First-principles data

Task: estimate the GGA-PBE result for rock-salt ScN (space group Fm3̄m) (+3.6% (001) biaxial strain).
Answer: volume 12.1 Å^3/atom
In the lab, unstrained ScN (Fm-3m) shows a volume of 11.39 Å³/atom (diffraction).

Task: estimate the SevenNet-l3i5 (machine-learned potential) result for RuTiBa₂O₆ (space group Fm3̄m) (remark: without LO-TO splitting).
Answer: highest-frequency Γ mode without LO–TO splitting 672 cm⁻¹

Task: estimate the MACE-MPA-0 (machine-learned potential) result for ordered Ta₀.₅Nb₀.₅P (space group Imm2) (+0.5% strain applied along the [010] axis) (remark: without LO-TO splitting).
Answer: highest-frequency Γ mode without LO–TO splitting 307 cm⁻¹

Task: estimate the PBE+D3(BJ) result for ordered Cd₀.₂Mg₀.₈Se (space group I4̄m2) (remark: doubtful: it includes the strain energy of another functional's geometry).
Answer: formation enthalpy -1.05 eV per atom

Task: estimate the GGA-PBE result for Sn₂Ni₃Mn₃ (space group Pm) (+2.4% strain applied along the [100] axis).
Answer: longest Mn–X distance (X = first-shell neighbor) 3.075 angstrom and average lateral strain -0.722 %

Task: estimate the GGA-PBE result for RhAuPb4 (space group I422) (+2% biaxial strain in the (001) plane).
Answer: density of electronic states g(E) within roughly 0.2 eV on either side of the Fermi level 0.580 states/eV per atom, E_strained − E_unstrained 5.974 meV/atom and half-trace of the in-plane stress tensor (compression negative) 1.952 GPa

Task: estimate the MACE-MPA-0 (machine-learned potential) result for NbTa₂N₃ (space group P6̄).
Answer: K0 362 GPa

Q: What does r²SCAN give for NiCoSi (space group Amm2) (lattice fixed to that of PtNiSi)?
A: The magnetic moment is 0.36 μB/atom.

Q: What does GGA-PBEsol give for GeZrO₃ (space group Pnma)?
A: The calculated density is 5.653 g/cm³, the avg. NN distance rNN is 2.085 angstrom, the lattice parameter a is 5.812 angstrom, the b-axis lattice constant is 7.894 angstrom, the c lattice constant is 5.426 angstrom and the mean distance d_avg of the 3 nearest atoms from the Ge site is 2.085 angstrom.

Q: What does PET-OMAD-S (machine-learned potential) give for InSc₂YN₄ (space group Pmm2) (remark: without LO-TO splitting)?
A: The highest-frequency Γ mode without LO–TO splitting is 598 cm⁻¹.

Q: What does GGA-PBE give for NiMoHf (space group Imma)?
A: The theoretical VBM–CBM gap is 0.00 eV.

Task: estimate the LDA result for rhombohedral NaAsF₆.
Answer: formation enthalpy -2.64 eV per atom

Q: What does PBE+U give for BiMn₆O₈ (space group Fm3̄m)?
A: The magnetic moment is 1.80 μB/atom.

Task: estimate the PBE+D3(BJ) result for ZrBr3 (space group P63/mcm) (+2.4% biaxial strain in the (11-20) plane, other dimensions held) (remark: doubtful).
Answer: density of electronic states g(E) within roughly 0.2 eV on either side of the Fermi level 0.432 states/eV per atom

Q: What does MACE-MPA-0 (machine-learned potential) give for Mn₂RbAsSe (space group I4̄m2) (remark: not the ground state)?
A: The volume is 29.0 Å^3/atom.

Task: estimate the GGA-PBE result for Li₆NBr₃ (space group I4/m) (-1.5% strain applied along the [100] axis).
Answer: c lattice constant 8.960 angstrom, calculated density 2.749 g/cm³, avg. NN distance rNN 2.147 angstrom, shortest bond length from Li to its first coordination sphere 1.907 angstrom, longest Li–X distance (X = first-shell neighbor) 1.926 angstrom and average lateral strain 0.304 %

Q: What does r²SCAN give for WVTaN₃ (space group Amm2) (+1.2% strain applied along the [001] axis)?
A: The density of electronic states g(E) within roughly 0.2 eV on either side of the Fermi level is 0.426 states/eV per atom, the E_strained − E_unstrained is 2.552 meV/atom and the longitudinal stress in uniaxial tension (+) or compression (−) is 6.925 GPa.

Q: What does PW91 give for ordered In₁.₅Ga₀.₅O₃ (space group R3)?
A: The theoretical Eg^dir is 1.285 eV.

Task: estimate the GFN1-xTB (tight binding) result for wurtzite InP (space group P6₃mc) (shear strain of +2.25% between the [112̄0] and [11̄00] directions) (remark: without LO-TO splitting).
Answer: highest-frequency Γ mode without LO–TO splitting 336 cm⁻¹
Measurements on InP (F-43m) find a highest zone-centre phonon of 304 cm⁻¹ (at room temperature, by Raman scattering, on a single crystal).

Task: estimate the GGA-PBEsol result for Al₂NP (space group R3m).
Answer: K0 114 GPa

Q: What does GGA-PBE give for ordered Si₀.₅Ge₀.₅ (space group P6₃/mmc)?
A: The density of electronic states g(E) within roughly 0.2 eV on either side of the Fermi level is 0.365 states/eV per atom, the Fermi velocity averaged over the Fermi surface is 11.04 10⁵ m/s, the polycrystalline shear modulus in the Voigt-Reuss-Hill approximation is 27.03 GPa, the E_VRH is 71.93 GPa, the VRH Poisson's ratio is 0.331 and the vL (polycrystal) is 4.872 km s⁻¹.

Q: What does LDA give for NiCo2Al2 (space group P3m1)?
A: The formation enthalpy is -0.28 eV per atom.

Q: What does r²SCAN give for Al₂Ga₂InScN₆ (space group Cm) (+1% (100) biaxial strain)?
A: The E_strained − E_unstrained is 2.196 meV/atom and the half-trace of the in-plane stress tensor (compression negative) is 3.029 GPa.

Q: What does TPSS give for PbSiGe₂ (space group Pmm2) (-1.6% strain applied along the [100] axis)?
A: The density of electronic states g(E) within roughly 0.2 eV on either side of the Fermi level is 0.079 states/eV per atom.

Q: What does GGA-PBE give for BaCa3 (space group Fm-3m) (remark: doubtful)?
A: The density of electronic states g(E) within roughly 0.2 eV on either side of the Fermi level is 1.497 states/eV per atom and the Fermi velocity averaged over the Fermi surface is 2.086 10⁵ m/s.

Task: estimate the mBJ result for ZrI₄ (space group P4̄3m) (-1% (001) biaxial strain) (remark: doubtful).
Answer: electron effective mass 2.12 mₑ

Q: What does GGA-PBEsol give for L11 CuNi?
A: The lattice parameter a is 2.477 angstrom, the c lattice constant is 12.23 angstrom, the calculated density is 9.368 g/cm³ and the avg. NN distance rNN is 2.477 angstrom.

Q: What does LDA give for Ni (space group Fm3̄m)?
A: The magnetic moment is 0.60 μB/atom.
In the lab, it shows a saturation moment per atom of 0.6043 μB.

Task: estimate the HSE result for t-HfO₂ (P = 8 GPa).
Answer: theoretical Eg^dir 6.366 eV
Measurements on HfO2 (phase not stated) at ambient pressure find a smallest direct gap of 5.9 eV.

Q: What does GGA-PBEsol give for α-AlF₃ (+3% (0001) biaxial strain)?
A: The strain perpendicular to the (0001) plane is -0.765 %.

Task: estimate the r²SCAN result for Nb₂ZrPb₃O₉ (space group Cmmm) (lattice fixed to that of Pb₃ZrTi₂O₉).
Answer: density of electronic states g(E) within roughly 0.4 eV on either side of the Fermi level 0.295 states/eV per atom

Q: What does LDA give for Ni₂ThH₂ (space group P6/mmm)?
A: The theoretical VBM–CBM gap is 0.00 eV.